DFT results

With LDA, we obtain for ceria (CeO2) in Fm-3m a lowest zone-centre optic mode frequency (negative when imaginary) of 295.1 1/cm and a relative permittivity εr (electronic contribution, averaged over directions) of 7.835. Experimentally, CeO2 (Fm-3m) has an electronic permittivity of 5.31 (single crystal, transmissivity and reflectivity).
With SevenNet-0 (machine-learned potential), we obtain for YAl3Te4 in I422 a lowest zone-centre optic mode frequency (negative when imaginary) of -79.44 1/cm.
With PBEsol, we obtain for Pb3S2Se in P-3m1 a lowest zone-centre optic mode frequency (negative when imaginary) of 45.40 1/cm.
Calculations on BeCdHgSe3 in P3m1 with PBEsol yield a lowest zone-centre optic mode frequency (negative when imaginary) of 20.61 1/cm.
With r2SCAN, we obtain for palmierite-type strontium orthovanadate (under uniaxial strain of -1.2% in the [0001] direction) a lowest zone-centre optic mode frequency (negative when imaginary) of -70.60 1/cm, a relative permittivity εr (electronic contribution, averaged over directions) of 3.592, a n∞ (orientational average) of 1.895 and an optical birefringence (extraordinary minus ordinary) of 0.013.
Calculations on hafnium oxide in P42/nmc with SevenNet-l3i5 (machine-learned potential) yield a lowest zone-centre optic mode frequency (negative when imaginary) of 33.39 1/cm.
Calculations on gallium nitride (+2% equibiaxial strain in (0001)) with PBE yield a lowest zone-centre optic mode frequency (negative when imaginary) of 137.6 1/cm, a relative permittivity εr (electronic contribution, averaged over directions) of 6.233 and a n∞ (orientational average) of 2.497. When unstrained GaN (P63mc) is measured, the electronic permittivity is 5.35. When unstrained GaN (wurtzite, P63mc) is measured, the refractive index is 2.5 (298 K, near band gap energy).
With PET-MAD-S 1.6 (machine-learned potential), we obtain for Ag5CuSn2 in Pmm2 a lowest zone-centre optic mode frequency (negative when imaginary) of 47.33 1/cm.